Simulation summary

HfTi2In in Pmmm by HSE06 hybrid DFT → lowest zone-center optical phonon frequency (negative if imaginary) 98.20 1/cm
VPd3 in Pm-3m by HSE06 hybrid DFT (remark: not the ground state; doubtful) → lowest zone-center optical phonon frequency (negative if imaginary) 115.5 1/cm
Ag2ScGe in P4/mmm by HSE06 hybrid DFT (remark: without LO-TO splitting) → ω_max(Γ) 237 1/cm
RbScSbH in P3m1 by r2SCAN meta-GGA → mean atomic volume 31.4 Å³/atom
kawazulite (Bi2Te2Se), +5.4% shear strain between [11-20] and [1-100] by r2SCAN+D4 → computed energy band gap 0.47 eV [measured: unstrained Bi2Te2Se (tetradymite, rhombohedral, R-3m): band gap 0.26 eV (powder, 300 K, diffuse reflectance FT-IR)]
RbTlCuAuI4 in No. 5, -1% uniaxial strain along [100] by PET-OMat-S (machine-learned potential) → lowest zone-center optical phonon frequency (negative if imaginary) 16.92 1/cm
magnesium zinc oxide (Mg3Zn2O5) in No. 12, -1.5% biaxial strain in the (010) plane by rigid-ion Morse (force field) → ΔE vs. the undeformed cell 4.827 meV atom⁻¹, direction-averaged in-plane stress σ_ip (positive for tension) -5.645 GPa
TaIr2In intermetallic in No. 225 by MACE-MPA-0 (machine-learned potential) → formation energy from the elements -0.22 eV atom⁻¹
TiV2Rh9 in P-3m1 by DFT (PBEsol) → v_L (polycrystal) 6.719 km s⁻¹, S-wave velocity of the polycrystalline material 3.877 km s⁻¹, Debye temperature Θ_D from the average sound velocity 539.7 K
Mg2NbRh4In in P4/mmm by DFT (PBEsol) (remark: without LO-TO splitting) → ω_max(Γ) 338 1/cm
Sn4GeTe5 in No. 79 by HSE06 hybrid DFT → mean atomic volume 31.4 Å³/atom
NbNi4Ga intermetallic in No. 12, +2% biaxial strain in the (010) plane by SevenNet-0 (machine-learned potential) (remark: without LO-TO splitting) → ω_max(Γ) 243 1/cm
V2Al intermetallic in No. 63 by r2SCAN meta-GGA → unit-cell parameter a 4.250 angstrom, lattice parameter b 9.386 angstrom, unit cell dimension c 4.161 angstrom, density 5.156 g/cm3, mean nearest-neighbor separation 2.556 angstrom, min. V–1NN distance 2.538 angstrom
gallium aluminum indium antimonide (GaAlIn2Sb4) in No. 8 by r2SCAN meta-GGA → lowest zone-center optical phonon frequency (negative if imaginary) 37.15 1/cm
potassium sodium hafnium telluride (K2Na2HfTe4) in No. 21 by r2SCAN meta-GGA → computed minimum direct band gap 2.304 eV
GeSi3 in P2/m, -0.5% biaxial strain in the (010) plane by Tersoff (force field) → ΔE vs. the undeformed cell 0.614 meV atom⁻¹, direction-averaged in-plane stress σ_ip (positive for tension) -0.960 GPa
NbMoCN in No. 187 by PET-OMat-S (machine-learned potential) → mean atomic volume 10.9 Å³/atom
BaCu2AlS4 in I-42m by HSE06 hybrid DFT → density of states within about 0.2 eV of the Fermi energy 0.379 states/eV per atom
CuNCO in No. 63 by rVV10 (remark: doubtful: two programs disagree under rVV10) → mean atomic volume 13.6 Å³/atom
magnesium mercury zinc oxide (MgHgZn2O4) in No. 156 by r2SCAN meta-GGA (remark: without LO-TO splitting) → ω_max(Γ) 597 1/cm
orthorhombic bismuth metasilicate in No. 36 by DFT (PBEsol) → unit-cell parameter a 15.17 angstrom, lattice parameter b 5.481 angstrom, unit cell dimension c 5.327 angstrom, density 7.888 g/cm3, mean nearest-neighbor separation 1.904 angstrom, average distance between Bi and its 6 nearest neighbours 2.369 angstrom [measured: a = 15.19, c = 5.314 Å (on the paper's own axes)]
Pb6S3SeTe2 in No. 12 by PET-OMat-S (machine-learned potential) → mean atomic volume 30.2 Å³/atom
potassium aluminum selenide (KAlSe2) in No. 5 by DFT (PBEsol) → mean atomic volume 33.5 Å³/atom
Mg3Sn2Se5 in R-3m by r2SCANh → mean atomic volume 23.3 Å³/atom
Sc2TeS in No. 194 by DFT (PBEsol) → K_0 90 GPa
CaZn3SeTe3 in No. 160, -1.6% biaxial strain in the (0001) plane by r2SCAN+D3(BJ)-ATM → computed energy band gap 1.84 eV
Al3BN2As2 in No. 8 by PET-MAD-S 1.6 (machine-learned potential) (remark: without LO-TO splitting) → ω_max(Γ) 753 1/cm
barium lead tungsten oxide (BaPbWO6) in No. 149, at 4 GPa by HSE06 hybrid DFT → computed energy band gap 2.68 eV
CsRbBr2F2 in No. 107 by optPBE-vdW → formation energy from the elements -2.06 eV atom⁻¹
AgBSe2 in Cc, at 4 GPa by HSE06 hybrid DFT → lowest zone-center optical phonon frequency (negative if imaginary) 32.95 1/cm
Li2MgSnSe2Te2 in No. 5 by DFT-LDA → conduction-band effective mass 0.19 m_0
barium magnesium oxide (BaMg3O4) in No. 65 by DFT-LDA → m_h* (harmonic average over directions) 1.019 m_0